First-principles data

| formula | space group | case | method | remark | result | measured |
|---|---|---|---|---|---|---|
| cubic perovskite PbTiO$_3$ | - | 5 GPa | PET-OMat-S+D3(BJ) (machine-learned potential) | - | V/N 11.9 A^3/atom | PbTiO3 (P4mm) at ambient pressure: volume 12.62 Å³/atom (298 K, diffraction) |
| Li$_6$NBr$_3$ | Fm-3m, No. 225 | - | HSE06@PBE | - | theoretical bandgap 3.42 eV | - |
| SnWO5 | Pmc21 | -2% uniaxial strain along [001] | r2SCAN+SOC | - | V/N 15.5 A^3/atom | - |
| Ca2CuO2Cl2 | I4/mmm | -1.2% biaxial strain in the (001) plane | PET-OMAD-S (machine-learned potential) | - | V/N 15.5 A^3/atom | unstrained Ca2CuO2Cl2 (I4/mmm): volume 15.99 Å³/atom (diffraction) |
| PbSn | I-4m2 | at 2 GPa | GGA-PBE | - | V/N 29.6 A^3/atom | - |
| AlGaSb2 | P3m1 | - | SCAN | - | theoretical minimum direct band gap 0.250 eV | - |
| TaNbP$_2$ | C2, No. 5 | C2 ordering | GGA-PBEsol | - | energy difference ΔE with respect to the Pc arrangement having 38% dissimilar-atom pairs -0.152 meV per atom | - |
| Pd$_3$Ru$_2$PtSi$_3$ | Amm2, No. 38 | - | PET-OMat-S (machine-learned potential) | - | V/N 14.4 A^3/atom | - |
| WMoS2Se2 | P-6m2 | +0.5% biaxial strain in the (0001) plane | GFN1-xTB (tight binding) | doubtful: it relaxed to a cell whose proportions differ from the given one's by over 8% | strain energy E$_s$ 0.540 meV per atom; ⟨σ$_∥$⟩ (tension positive) 0.941 GPa | - |
| beta-InSe | - | 2 GPa | HSE06@PBE | - | theoretical bandgap 1.13 eV | InSe (P63/mmc) at ambient pressure: band gap 1.34 eV (12 K, photoluminescence) |
| Ni$_7$AuIn$_4$ | P-6m2, No. 187 | - | PW91 | doubtful: it includes the strain energy of another functional's geometry | E$_{form}$ 0.03 eV per atom | - |
| In$_3$GaSe$_4$ | - | 2D slab, +1% in-plane biaxial strain | GGA-PBEsol | - | effective mass of electrons 0.17 m_0 | - |